HfSiO4 (P21/c) / GGA-PBEsol / density: 7.552 g/cm³ / mean distance to the closest neighbouring atom: 1.826 Å / unit-cell parameter a: 5.304 Å / cell length b: 4.545 Å / c-axis length: 5.278 Å / lattice angle β of the conventional cell: 110.7 deg [expt.: HfSiO4 (tetragonal, I41/amd): density = 7 g/cm³ (298 K)]
monoclinic Sn5C3 (Cm, monoclinic) / r²SCAN / density: 6.410 g/cm³ / mean distance to the closest neighbouring atom: 2.275 Å / unit-cell parameter a: 14.58 Å / cell length b: 3.638 Å / c-axis length: 6.867 Å / lattice angle β of the conventional cell: 116.4 deg
cubic perovskite SrNbO3, -0.5% [110] uniaxial strain / GGA-PBE / density: 5.668 g/cm³ / mean distance to the closest neighbouring atom: 2.196 Å / shortest Sr–X distance (X in the first shell): 2.859 Å / distance from Sr to its farthest first-shell neighbor: 2.880 Å / mean transverse normal strain: 0.169 %
cubic Cs2NaAlF6 (Fm-3m, cubic) / LDA / density: 4.853 g/cm³ / mean distance to the closest neighbouring atom: 2.108 Å / unit-cell parameter a: 8.379 Å / avg. NN distance at the Al site (6 neighbors): 1.824 Å [expt.: a = 8.628 Å (cubic elpasolite, high-pressure form)]
trigonal HgZn2O3 (P3m1, trigonal) / GGA-PBE / density: 7.448 g/cm³ / mean distance to the closest neighbouring atom: 2.025 Å / unit-cell parameter a: 3.352 Å / c-axis length: 8.692 Å / avg. NN distance at the Hg site (4 neighbors): 2.276 Å
hexagonal Fe5Ni (P-6m2, hexagonal) / GGA-PBE (remark: not the ground state; doubtful) / density: 8.915 g/cm³ / mean distance to the closest neighbouring atom: 2.422 Å / unit-cell parameter a: 2.468 Å / c-axis length: 11.93 Å / avg. NN distance at the Fe site (12 neighbors): 2.451 Å
monoclinic ordered SnS0.25Se0.75 (Pm, monoclinic) / rev-vdW-DF2 / density: 5.785 g/cm³ / mean distance to the closest neighbouring atom: 2.740 Å / unit-cell parameter a: 4.449 Å / cell length b: 4.151 Å / c-axis length: 11.56 Å / lattice angle β of the conventional cell: 90.08 deg
rhombohedral WNi (R-3m, rhombohedral) / GGA-PBEsol / density: 15.09 g/cm³ / mean distance to the closest neighbouring atom: 2.647 Å / unit-cell parameter a: 2.678 Å / c-axis length: 12.89 Å / avg. NN distance at the W site (12 neighbors): 2.663 Å
cubic Sr2SnPbO6 (Fm-3m, cubic) / r²SCAN / density: 6.938 g/cm³ / mean distance to the closest neighbouring atom: 2.220 Å / unit-cell parameter a: 8.300 Å / avg. NN distance at the Sn site (6 neighbors): 2.031 Å
trigonal ordered Mg0.375Zn0.625O (P3m1, trigonal), P3m1 ordering, 38% unlike pairs / GGA-PBEsol / density: 4.619 g/cm³ / mean distance to the closest neighbouring atom: 1.973 Å / unit-cell parameter a: 3.259 Å / c-axis length: 20.63 Å
cubic CoFe2O4 (Fd-3m, cubic), -2% equibiaxial strain in (001) / GGA-PBEsol / density: 6.065 g/cm³ / mean distance to the closest neighbouring atom: 1.893 Å / shortest Co–X distance (X in the first shell): 1.884 Å / distance from Co to its farthest first-shell neighbor: 1.884 Å / ε⊥ (normal to the (001) plane): 2.700 % [expt.: unstrained CoFe2O4 (spinel, Fd-3m): density = 5.29 g/cm³ (X-ray density)]
A15 V3Ga, AFM, alternating (111) planes / GGA-PBE / density: 6.694 g/cm³ / mean distance to the closest neighbouring atom: 2.469 Å [expt.: V3Ga (A15 (Cr3Si type), Pm-3n): density = 6.6 g/cm³]
rutile HfO2 / GGA-PBE / density: 9.041 g/cm³ / mean distance to the closest neighbouring atom: 2.106 Å / unit-cell parameter a: 4.885 Å / c-axis length: 3.241 Å / avg. NN distance at the Hf site (6 neighbors): 2.107 Å [expt.: HfO2 (phase not stated): density = 10.108 g/cm³ (X-ray diffraction)]
rhombohedral Mn3Co4 (R-3m, rhombohedral) / LDA / density: 9.731 g/cm³ / mean distance to the closest neighbouring atom: 2.382 Å / unit-cell parameter a: 2.393 Å / c-axis length: 41.35 Å / avg. NN distance at the Mn site (12 neighbors): 2.396 Å
monoclinic K2Cu2Cl3Br3 (Cm, monoclinic) / GGA-PBEsol / density: 3.690 g/cm³ / mean distance to the closest neighbouring atom: 2.517 Å / unit-cell parameter a: 11.80 Å / cell length b: 6.758 Å / c-axis length: 6.245 Å / lattice angle β of the conventional cell: 94.70 deg
tausonite (SrTiO3), +0.8% equibiaxial strain in (001) / GGA-PBE / density: 4.922 g/cm³ / mean distance to the closest neighbouring atom: 2.137 Å / shortest Ti–X distance (X in the first shell): 1.961 Å / distance from Ti to its farthest first-shell neighbor: 1.986 Å / ε⊥ (normal to the (001) plane): -0.487 % [expt.: unstrained SrTiO3 (tausonite, cubic perovskite, Pm-3m): density = 5.12 g/cm³]
orthorhombic Cs2MnS2 (Ibam, orthorhombic) / r²SCAN (remark: not the ground state) / density: 3.826 g/cm³ / mean distance to the closest neighbouring atom: 2.896 Å / unit-cell parameter a: 7.364 Å / cell length b: 13.94 Å / c-axis length: 6.511 Å / avg. NN distance at the Cs site (10 neighbors): 3.715 Å [expt.: a = 7.589, b = 13.781, c = 6.414 Å (diffraction, on the paper's own axes)]
tetragonal CoP2O6 (P4_2/mnm, tetragonal) / GGA-PBEsol / density: 4.926 g/cm³ / mean distance to the closest neighbouring atom: 1.748 Å / unit-cell parameter a: 4.249 Å / c-axis length: 8.099 Å / avg. NN distance at the P site (6 neighbors): 1.737 Å
Co3InO6 (R3) / GGA-PBEsol / density: 6.899 g/cm³ / mean distance to the closest neighbouring atom: 1.895 Å / unit-cell parameter a: 4.958 Å / c-axis length: 13.14 Å / avg. NN distance at the Co site (6 neighbors): 1.920 Å
anti-rutile Ti2N / GGA-PBEsol / density: 5.028 g/cm³ / mean distance to the closest neighbouring atom: 2.061 Å / unit-cell parameter a: 4.909 Å / c-axis length: 3.007 Å / avg. NN distance at the Ti site (3 neighbors): 2.061 Å [expt.: density = 4.91 g/cm³ (X-ray density), a = 4.945, c = 3.034 Å (database)]
GeSb2Se4 (R-3m) / rev-vdW-DF2 / density: 6.114 g/cm³ / mean distance to the closest neighbouring atom: 2.793 Å / unit-cell parameter a: 3.977 Å / c-axis length: 37.59 Å / minimum distance from Ge to any other atom: 2.745 Å
orthorhombic PdNiSi2 (Pmn2_1, orthorhombic) / GGA-PBEsol / density: 6.929 g/cm³ / mean distance to the closest neighbouring atom: 2.334 Å / unit-cell parameter a: 3.390 Å / cell length b: 5.366 Å / c-axis length: 5.830 Å / avg. NN distance at the Si site (8 neighbors): 2.493 Å
trigonal Cu5ZnO6 (P-3m1, trigonal) / GGA-PBEsol / density: 7.178 g/cm³ / mean distance to the closest neighbouring atom: 2.094 Å / unit-cell parameter a: 2.969 Å / c-axis length: 14.52 Å / avg. NN distance at the Cu site (6 neighbors): 2.096 Å
monoclinic Cs3KAg2As2 (Pm, monoclinic) / GGA-PBE / density: 4.524 g/cm³ / mean distance to the closest neighbouring atom: 3.128 Å / unit-cell parameter a: 6.792 Å / cell length b: 6.475 Å / c-axis length: 6.991 Å / lattice angle β of the conventional cell: 106.4 deg
ThSi (P63/mmc), started as NiAs type / r²SCAN / density: 7.575 g/cm³ / mean distance to the closest neighbouring atom: 3.058 Å / unit-cell parameter a: 4.222 Å / c-axis length: 7.387 Å / minimum distance from Th to any other atom: 3.058 Å [expt.: ThSi (B27, Pnma): density = 9.03 g/cm³ (calculated from lattice constants, X-ray)]
orthorhombic LiInSnO4 (Pmc2_1, orthorhombic) / GGA-PBEsol / density: 6.175 g/cm³ / mean distance to the closest neighbouring atom: 2.057 Å / unit-cell parameter a: 3.218 Å / cell length b: 9.491 Å / c-axis length: 5.362 Å / avg. NN distance at the Li site (5 neighbors): 2.211 Å
tetragonal FeAuGa2 (P4/mmm, tetragonal) / GGA-PBEsol / density: 11.64 g/cm³ / mean distance to the closest neighbouring atom: 2.547 Å / unit-cell parameter a: 2.829 Å / c-axis length: 6.991 Å / avg. NN distance at the Au site (14 neighbors): 2.954 Å
monoclinic TlGaSeTe (Pm, monoclinic) / GGA-PBEsol / density: 7.252 g/cm³ / mean distance to the closest neighbouring atom: 2.704 Å / unit-cell parameter a: 8.177 Å / cell length b: 6.575 Å / c-axis length: 8.189 Å / lattice angle β of the conventional cell: 90.87 deg
orthorhombic CoAuSn8 (C222, orthorhombic) / GGA-PBEsol / density: 8.642 g/cm³ / mean distance to the closest neighbouring atom: 2.686 Å / unit-cell parameter a: 6.409 Å / cell length b: 11.31 Å / c-axis length: 6.391 Å / avg. NN distance at the Co site (8 neighbors): 2.669 Å
orthorhombic HgGa2S4 (Fmm2, orthorhombic) / r²SCAN / density: 4.904 g/cm³ / mean distance to the closest neighbouring atom: 2.335 Å [expt.: HgGa2S4 (defect chalcopyrite, I-4): density = 5 g/cm³]
Ag2NiSn (F-43m), -1.5% uniaxial strain along [001] / GGA-PBEsol / density: 10.17 g/cm³ / mean distance to the closest neighbouring atom: 2.752 Å / shortest Sn–X distance (X in the first shell): 2.752 Å / distance from Sn to its farthest first-shell neighbor: 2.752 Å / mean transverse normal strain: 0.730 %
HfTaC (R3m) / GGA-PBEsol / density: 13.98 g/cm³ / mean distance to the closest neighbouring atom: 2.192 Å / unit-cell parameter a: 3.175 Å / c-axis length: 15.16 Å / avg. NN distance at the Hf site (3 neighbors): 2.245 Å